- tetragonal KN3 (I4/mcm): DD-r²SCANH theoretical lowest direct bandgap 7.705 eV
- In6P3SbAs2 (Cm): r²SCAN (remark: doubtful: the gap is so narrow that the bands may be crossed or inverted) theoretical lowest direct bandgap 0.142 eV
- alpha-CdP2: LDA theoretical lowest direct bandgap 1.680 eV [measured: CdP2 (P43212): band gap 2.02 eV (single crystal, 293 K)]
- half-Heusler MgLiP (F-43m): SCAN0 theoretical lowest direct bandgap 4.375 eV
- Ga2CuPSe2 (I-4m2), constrained to the CuIn2PSe2 lattice: HSE06 theoretical lowest direct bandgap 0.581 eV
- Sr4N2Se (Cmcm): DD-r²SCANH theoretical lowest direct bandgap 1.840 eV
- HP1-SiS2, ε_[010] = +1.6%, uniaxial: r²SCAN theoretical lowest direct bandgap 3.871 eV
- ferroelectric NbLiO3, -1% equibiaxial strain in (11-20): N12 theoretical lowest direct bandgap 3.694 eV [measured: unstrained NbLiO3 (R3c): smallest direct gap 3.9 eV (single crystal, 298 K, direct transition)]